Calculated properties

## calcite-type InBO₃
GGA-PBEsol results
E_f: -2.1 eV per atom

## B1 ScSb
SevenNet-0 (machine-learned potential) results
mean atomic volume: 26 Å³/atom
experimental value: volume = 24.87 Å³/atom (diffraction)

## Fe (Fm-3m)
GGA-PBE results
remark: doubtful
average DOS within approximately ±0.2 eV of the Fermi level: 1.728 states/eV per atom
mean magnitude of the group velocity on the Fermi surface: 3.556 10⁵ m/s
G_H: 174.1 GPa
Hill Young's modulus E_H: 434.3 GPa
c11: 428.4 GPa
c12: 215.4 GPa
experimental value: Fe (bcc, Im-3m): Young's modulus = 200 GPa (average); Fe (α, Im-3m): shear modulus = 82 GPa (293 K)

## Sb (P6/mmm)
r²SCAN results
mean atomic volume: 29 Å³/atom
experimental value: Sb (R-3m): volume = 30.14 Å³/atom (diffraction)

## Rb5LiS6 (Amm2)
SevenNet-0+D3(BJ) (machine-learned potential) results
remark: doubtful: it relaxed to a cell whose proportions differ from the given one's by over 8%
mean atomic volume: 30 Å³/atom

## Zn₂SeTe (R3m)
GGA-PBE results
calculated band gap: 0.5 eV
experimental value: ZnSe0.5Te0.5 (alloy, F-43m): band gap = 2.12 eV

## Bi₂InGaO₆ (P-6m2), at 6 GPa
GGA-PBEsol results
hole effective mass (harmonic mean over directions): 1.293 m_e

## BaSe (Fm-3m), on the lattice of BaS
LDA results
mean electronic dielectric constant ε_∞: 6.247
orientationally averaged refractive index in the long-wavelength limit: 2.499
Δn (n_e − n_o): 0.000
experimental value: unstrained BaSe (B1, Fm-3m): refractive index = 2.268 (at 589 nm); unstrained BaSe (rock-salt, Fm-3m): electronic permittivity = 4.97

## Sn₆SSe₅ (C2/m)
r²SCAN+rVV10 results
remark: doubtful: it includes the strain energy of another functional's geometry
E_f: -0.4 eV per atom

## GeSi2O6 (C2)
GGA-PBEsol results
mean atomic volume: 13 Å³/atom

## Bi2Se2Te, sheet, -2% biaxial strain in its plane
LDA results
IP: 6.0 eV

## hexagonal CdTe (P6₃mc), +1% uniaxial strain along [1-100], other dimensions held
GGA-PBEsol results
hole effective mass (harmonic mean over directions): 0.163 m_e
strain energy: 0.521 meV per atom
axial stress under uniaxial loading (tensile positive): 0.613 GPa
experimental value: unstrained CdTe (F-43m): hole mass = 0.72 m_e

## Ta₂O₅ (Cmmm)
SevenNet-0+D3(BJ) (machine-learned potential) results
E_f: -2.9 eV per atom
experimental value: Ta2O5 (phase not stated): formation enthalpy = -2100 kJ/mol (298 K)

## Mg₃As₂ (Pn-3m)
GGA-PBE results
lowest q = 0 optical phonon frequency ν_opt (minus sign if imaginary): -45.47 cm-1
Δn (n_e − n_o): 0.000

## Ga₃AlAs₄ (Amm2), -4.5% uniaxial strain along [001], other dimensions held
GGA-PBEsol results
calculated band gap: 0.6 eV
experimental value: Ga0.75Al0.25As (alloy, F-43m): band gap = 1.81 eV (film, 300 K, direct, reflectivity)

## rhombohedral AgBiSe₂
GGA-PBE results
unit-cell parameter a: 4.198 angstrom
lattice parameter c: 19.86 angstrom
ρ: 7.803 g/cm³
mean nearest-neighbor separation: 2.911 angstrom
d_min(Bi–first shell): 2.986 angstrom
maximum distance from Bi to its first-shell neighbors: 2.986 angstrom
experimental value: a = 4.165, c = 19.793 Å (diffraction); AgBiSe2 (P-3m1): density = 7.95 g/cm³ (300 K, X-ray density)

## YCo5 (P6/mmm)
LDA results
magnetic moment per atom: 1.1 μ_B/atom
experimental value: net moment = 1.4 μB/atom (at 4 K, by SQUID magnetometry, on a single crystal)

## Ga2S3 (R-3c)
GGA-PBEsol results
mean atomic volume: 18 Å³/atom
experimental value: Ga2S3 (Cc): volume = 21.34 Å³/atom (294 K, diffraction)

## In₂Sb₂PAs₃ (Pmm2)
GGA-PBEsol results
unit-cell parameter a: 5.609 angstrom
b lattice parameter: 8.040 angstrom
lattice parameter c: 4.072 angstrom
ρ: 6.590 g/cm³
mean nearest-neighbor separation: 2.728 angstrom
d_min(Sb–first shell): 2.704 angstrom

## cubic perovskite NaMgF₃
PBE+D3(BJ) results
E_f: -3.3 eV per atom
experimental value: NaMgF3 (Pnma): formation enthalpy = -1716 kJ/mol (298 K)

## BaPbZrHfO₆ (Pmm2), on the lattice of BaPbZrTiO6
r²SCAN results
calculated band gap: 3.9 eV

## GeSi₃ (P-4m2)
PBE0@PBE results
calculated smallest valence-to-conduction band gap at the same k-point: 1.791 eV

## Hf₅SiN₈ (I-4)
PBE0@PBE results
calculated smallest valence-to-conduction band gap at the same k-point: 3.402 eV

## TlLaAsCl (R3m)
PET-OMAD-S (machine-learned potential) results
mean atomic volume: 31 Å³/atom